Computed values

compound & symmetry & system & method & remark & result & expt. \\
\hline
ordered ZnS$_{0.75}$Se$_{0.25}$ & P3m1, #156 & - & PET-MAD-S 1.6 (machine-learned potential) & - & volume 20.4 Å³/atom & - \\
Pb$_{2}$Cd$_{2}$SnS$_{5}$ & R3m, #160 & - & DFT (r2SCAN) & - & density 6.469 g/cm³; mean distance to the nearest neighbour 2.848 Å; lattice constant a 4.051 Å; lattice constant c 49.74 Å; mean distance from the S site to its 6 nearest neighbours 2.869 Å & - \\
Sn & P4/nmm, #129 & - & PET-OMat-S (machine-learned potential) & - & highest zone-centre vibration of the computed cell 98.74 cm⁻¹ & - \\
LiNiSi2 & Cmcm & - & SCAN & - & density of states within about 0.2 eV of the Fermi level 0.372 states/eV per atom & - \\
BaSrFeBiO6 & F-43m & at 4 GPa & hybrid DFT (HSE06) & not the ground state & theoretical band gap 0.00 eV & - \\
A15 Ti$_{3}$Ir & - & -2% (111) biaxial strain & MACE-MPA-0 (machine-learned potential) & - & volume 15.2 Å³/atom & unstrained Ti3Ir (Pm-3n): volume 15.71 Å³/atom (diffraction) \\
zinc-blende InSb & F-43m & - & rSCAN & - & volume 35.0 Å³/atom & volume 33.85 Å³/atom (diffraction) \\
Hf$_{4}$WSi$_{5}$ & R-3m, #166 & 6 GPa & PW91 & - & volume 17.8 Å³/atom & - \\